Compound & Symmetry & Method & Average volume per atom [A^3/atom] & experiment \\
\hline
SrMnTa$_2$N$_4$ & No. 63 & r2SCAN & 11.9 & - \\
Y$_{12}$Ni$_6$Zn & No. 204 & r2SCAN & 23.9 & - \\
H3BO3 & P32 & r2SCAN+rVV10 & 8.7 & volume = 9.79 Å³/atom (297 K, diffraction) \\
Sr$_2$Al$_3$ & No. 43 & r2SCAN & 28.0 & - \\
Rb$_3$AgMg$_2$Br$_9$ & No. 164 & r2SCAN+rVV10 & 30.2 & - \\
NbW3Mo4 & Pmmm & r2SCAN & 16.0 & - \\
CoZnGa & No. 47 & r2SCAN & 14.7 & - \\
La$_2$PdIn & No. 123 & r2SCAN & 27.8 & - \\
YMg$_2$Pd & No. 63 & r2SCAN & 22.0 & - \\
Mg6Sn3Bi & Cmc21 & r2SCAN & 26.8 & - \\
RhPtGa4 & I41/amd & r2SCAN & 17.0 & - \\
Na2ZnPo2 & Ibam & r2SCAN+rVV10 & 30.2 & - \\
Sc$_4$Ru$_3$Au & No. 123 & r2SCAN & 16.9 & - \\
(N2)(AsF5) & P1 & r2SCAN+rVV10 & 16.3 & - \\
V2Mo2Al & C2/m & r2SCAN & 14.6 & - \\
Pd$_9$CuBi$_2$ & No. 123 & r2SCAN & 16.2 & - \\
PbTe & No. 139 & r2SCAN+rVV10 & 36.4 & PbTe (Fm-3m): volume = 33.36 Å³/atom (120 K, diffraction) \\
YCu$_3$Pt$_4$O$_{12}$ & No. 204 & r2SCAN+U & 10.7 & - \\
Na$_2$Mn$_2$PaSe$_6$ & No. 12 & r2SCAN+rVV10 & 24.6 & - \\
Hg$_2$CdO$_2$(SO$_4$) & No. 2 & r2SCAN & 14.8 & volume = 14.59 Å³/atom (diffraction) \\
La$_3$SiN$_3$Se$_2$ & No. 148 & r2SCAN & 20.9 & - \\
Ta$_2$Ru$_6$B & No. 225 & r2SCAN & 13.7 & - \\
Li$_3$Y$_2$ScSe$_6$ & No. 12 & r2SCAN & 22.4 & - \\
V$_6$Cr$_5$Co & No. 71 & r2SCAN & 12.5 & - \\